| formula | space group | method | average volume per atom [Å^3/atom] | experimental value |
|---|---|---|---|---|
| zinc-blende BP | - | DFT-PBEsol | 12 | volume 11.68 Å³/atom (diffraction) |
| 312 MAX phase Ti3GeC2 | - | rev-vdW-DF2 | 12 | - |
| kagome Fe3Sn2 | - | optB86b-vdW | 16 | - |
| Lu5Ge3 | P63/mcm | rVV10 | 23 | - |
| spinel Ag2WO4 | - | r2SCAN+rVV10 | 14 | - |
| ZB InP | - | optB86b-vdW | 26 | volume 25.41 Å³/atom (diffraction) |
| Au2HfAl | Fm-3m | revTPSS | 17 | - |
| Ru2TiSi | Fm-3m | HSE06+D3 | 13 | - |